Computed values

Crystal; Symmetry; System; Theory; Remark; Volume [Å³/atom]; observed
Rb4NCl; C2/m; -; LDA; doubtful: it relaxed to a cell whose proportions differ from the given one's by over 8%; 39.7; -
Au4NaSb2; R-3m; -; PBE; -; 23.4; -
Hf2ZrTiS8; I-42m; -; SevenNet-l3i5+D3(BJ) (machine-learned potential); -; 19.8; -
Sn2Pd2TaSc; R3m; -; BLYP; -; 22.0; -
Ag2ClBr; R-3m; +1.5% biaxial strain in the (0001) plane; PET-OMat-S (machine-learned potential); -; 23.7; -
Hf3Ge3N8; R3; -; PBE; -; 13.7; -
MoSeTe; R3m; -; PBE+D3(BJ); -; 21.9; -
hexagonal Na3Sb; P6_3/mmc; at 2 GPa; r2SCAN; -; 26.8; Na3Sb (P63/mmc) at ambient pressure: volume = 29.48 Å³/atom (diffraction)
Ti2AlN3; P63mc; -; PBEsol; -; 11.5; -
HgCdSeTe; R3m; -0.5% uniaxial strain along [0001]; PET-OMAD-S (machine-learned potential); -; 31.4; -
PbGe2Se3; P-3m1; +1.6% biaxial strain in the (0001) plane; LDA; -; 23.4; -
NbVTaCN2; Amm2; -1.5% biaxial strain in the (010) plane; r2SCAN; -; 10.7; -
1T-HfS2; P-3m1; +3% biaxial strain in the (0001) plane; LDA; -; 21.9; -
In2Ca; P6_3/mmc; +1.2% biaxial strain in the (0001) plane; PBEsol; -; 26.4; -
AlGa3N2As2; Cm; -; PET-MAD-S 1.6 (machine-learned potential); -; 16.2; -
Mg2Pt3O8; R-3m; -; PBEsol; -; 11.7; -